With HSE, we obtain for ThAg2As2 [P6_3/mmc, No. 194] a V/N of 22.9 Å^3/atom.
Calculations on Cs2BiH [Pnma, No. 62] with r²SCAN yield a V/N of 44.1 Å^3/atom.
Calculations on TaPt2 [Cmcm, No. 63] with r2SCAN+rVV10 yield a V/N of 15.9 Å^3/atom. As measured, TaPt2 (Cmcm) has a volume of 15.90 Å³/atom (diffraction).
With r²SCAN, we obtain for Ca3Ir2PtSn3 [P-62m, No. 189] a V/N of 21.6 Å^3/atom.
Calculations on BaSi6 [Cmcm] with r2SCAN+rVV10 yield a V/N of 19.9 Å^3/atom. In the lab, it shows a volume of 19.84 Å³/atom (293 K, diffraction).
Calculations on CsTiF5 [P4/m, No. 83] with r²SCAN yield a V/N of 19.3 Å^3/atom.
With r²SCAN, we obtain for NbP3 [Pnma, No. 62] a V/N of 16.4 Å^3/atom.
Calculations on ScTeCl [Cmcm, No. 63] with vdW-DF3-opt2 yield a V/N of 27.2 Å^3/atom.